First-principles data

Compound  Symmetry  System  Theory  Remark  ΔHf [eV/atom]  observed
Ca₃P₄  Fdd2  -  PBEsol  -  -1.00  -
ZnCd3O4  Pm-3m  -  revPBE  -  -0.99  -
TaTi₂YO₈  I4̄m2  -  PBE  -  -3.04  -
AlTi₆N₇  C2/m  -  PBE  -  -1.60  -
Ga₃PAs₂  P6₃mc  -  PET-MAD-S 1.6+D3(BJ) (machine-learned potential)  -  -0.45  -
manganous bromide  C2/m  -  PET-OMat-S (machine-learned potential)  doubtful: it includes the strain energy of another functional's geometry  -0.95  MnBr2 (P-3m1): formation enthalpy -379.4 kJ/mol (298 K)
ZrSnS₄  P3̄m1  -  PET-OMAD-S+D3(BJ) (machine-learned potential)  -  -1.15  -
ordered Si₁.₅Ge₀.₅C  P3m1  -  PBEsol  doubtful: it includes the strain energy of another functional's geometry  0.04  -
ordered GaP₀.₅As₀.₅  P3m1  P3m1 ordering, 17% unlike pairs  r2SCAN+D3(BJ)  -  -0.47  -
FeTiO₃  Cmcm  -  PBE  doubtful: it includes the strain energy of another functional's geometry  -2.19  FeTiO3 (ilmenite, R-3): formation enthalpy -1232 kJ/mol (298 K)
ScYN₂  P1̄  -  PBE  -  -1.76  -
B2 GaNi  Pm3̄m  -  PBE  -  -0.36  formation enthalpy -91 kJ/mol, or -0.47 eV/atom (B2)
Hf2CN  C2/m  C2/m order  optB88-vdW  doubtful: it includes the strain energy of another functional's geometry  -1.40  -
AlGaNAs  Pmm2  -  PET-OMat-S (machine-learned potential)  -  -0.37  -
MnSr₂B₆O₁₂  R3̄  -  PBE+U  -  -2.95  -
Mo₂TaN₃  P6̄m2  -  PET-MAD-S 1.6 (machine-learned potential)  -  -0.70  -
MgO  Fm-3m  -  AM05  -  -2.75  formation enthalpy -143.84 kcal/mol (fcc, 298 K)
ordered CdS₀.₂₅Te₀.₇₅  P4̄m2  -  PBE  -  -0.48  -
ordered Sc₀.₅Ga₀.₅N  C2/m  -  PBE  -  -0.91  -
TiTaSi₂  Cmmm  -  PBEsol  -  -0.45  -
Hf2Rh  I4/mcm  -  r²SCAN  -  -0.61  Hf2Rh (Fd-3m): formation enthalpy -201 kJ/mol (give or take 0.016)
Al₃NPAs  P3m1  -  SCAN  -  -0.64  -
GeSnS₂Se₂  -  2D sheet  MACE-MPA-0 (machine-learned potential)  -  -0.24  -
AgSe  C2/c  -  LDA  -  -0.02  -